Calculated properties

BN (No. 187), two-dimensional (2D) nanosheet, 1 layer
functional: r2SCAN+rVV10
EA: 0.86 eV
experimental value: BN (cubic, F-43m): electron affinity = -0.3 eV

SnSiGe$_2$ (No. 160), (11-20)-oriented surface, 8.4 Å film, hydrogen-capped
functional: optB86b-vdW
EA: 3.80 eV

SiGe (No. 119), (100)-oriented surface, 3.9 Å film, hydrogen-capped
functional: PBEsol
EA: 3.01 eV

AlAs, (110) slab, about 14 Å thick
functional: r2SCAN
EA: 4.38 eV

KO3Cl phase II (R3m), (11-20) surface, 11.4 Å film
functional: LAK
EA: 0.90 eV

NaCl-type SrO, (110)-oriented surface, 7.2 Å film
functional: HSE06@PBE
EA: 1.16 eV
experimental value: SrO (Fm-3m): electron affinity = 1 eV

BeGePAs (No. 160), (11-20)-oriented surface, 3.8 Å film
functional: PBEsol
EA: 4.45 eV

rock salt SnTe, (001)-oriented surface, 6.3 Å film
functional: HSE06
EA: 3.19 eV
experimental value: SnTe (cubic, Fm-3m): electron affinity = 4.5 eV (298 K)

Al$_4$P$_2$AsSb (No. 8), (010)-oriented surface, 8.1 Å film
functional: PBE
EA: 4.22 eV

BiSb$_3$Se$_2$Te$_4$ (No. 6), two-dimensional (2D) nanosheet, 2 layers
functional: PBE+D3(BJ)
remark: doubtful
EA: 4.12 eV

wurtzite GaN (No. 186), (10-10)-oriented surface, 8.3 Å film
functional: HSE06@PBE
EA: 3.67 eV
experimental value: electron affinity = 4.06 eV ((10-10) face, scanning tunnelling spectroscopy in vacuum)

HfC (No. 194), (0001)-oriented surface, 4.6 Å film
functional: PBEsol
EA: 3.13 eV

CsI, (001) slab, about 8 Å thick, with Rb for the outermost Cs
functional: r2SCAN
EA: 1.33 eV

ZnTe (No. 216), (110)-oriented surface, 8.7 Å film
functional: PBE+D3(BJ)
EA: 3.50 eV
experimental value: ZnTe (cubic, F-43m): electron affinity = 3.5 eV

KO$_3$Br (No. 160), (11-20)-oriented surface, 9.1 Å film
functional: HSE06
EA: 1.64 eV

ferroelectric LiTaO$_3$, (11-20)-oriented surface, 7.7 Å film
functional: RPBE
EA: 3.69 eV